We ran PET-OMAD-S (machine-learned potential) on CsTl2NbTe4 (I-42m) and found that its polycrystalline shear modulus in the Voigt-Reuss-Hill approximation is 4.85 GPa, its E<sub>VRH</sub> is 13.19 GPa, its elastic constant C<sub>11</sub> is 39.63 GPa, its elastic constant C<sub>12</sub> is 9.14 GPa, its elastic constant C<sub>13</sub> is 4.32 GPa and its elastic constant C<sub>33</sub> is 29.09 GPa. We ran optPBE-vdW on Ag<sub>3</sub>NO<sub>4</sub> (P-43m, No. 215) and found that its ν<sub>H</sub> is 0.456, its speed of sound (longitudinal, polycrystalline) is 3.870 km s⁻¹, its transverse wave speed c<sub>T</sub> in a polycrystalline solid is 1.099 km s⁻¹ and its elastic Debye temperature θ<sub>D</sub> is 156.3 K. We ran PBEsol+SOC on fct CoPt (parallel spins) and found that its electronic density of states near the Fermi level (within about 0.4 eV) is 1.226 states/eV per atom, its maximum local spin moment is 1.784 μB and its largest magnitude of the atomic orbital moment μ<sub>L</sub> is 0.078 μB. When CoPt (P4/mmm) is measured, the ordered moment is 1.7 μB (for Co, on a powder). When V<sub>3</sub>Mo<sub>4</sub> (I4/mmm, No. 139) (biaxial ε<sub>∥</sub> = -1.5%, (110) plane) is calculated with r²SCAN, the lattice constant a is 3.082 angstrom, the unit cell dimension c is 21.19 angstrom, the density ρ is 8.859 g/cm3, the mean nearest-neighbour (NN) spacing is 2.618 angstrom, the shortest V nearest-neighbour distance is 2.610 angstrom and the distance from V to its farthest first-shell neighbor is 2.692 angstrom. When Ba<sub>2</sub>Ag<sub>3</sub>Se<sub>2</sub>P<sub>2</sub> (I4/mmm, No. 139) is calculated with vdW-DF-cx, the V/N is 25.1 Å3/atom. We ran LAK on TaPt<sub>6</sub>Sn (P4/mmm, No. 123) (biaxial ε<sub>∥</sub> = -4.5%, (001) plane) and found that its electronic density of states near the Fermi level (within about 0.2 eV) is 0.574 states/eV per atom. We ran rev-vdW-DF2 on ZnSnS<sub>3</sub> (R-3, No. 148) and found that its V/N is 21.5 Å3/atom. We ran GGA-PBEsol on Mn5ZnGa4 (P4/mmm) (+0.8% biaxial strain in the (001) plane) and found that its magnetic moment is 1.23 μB per atom.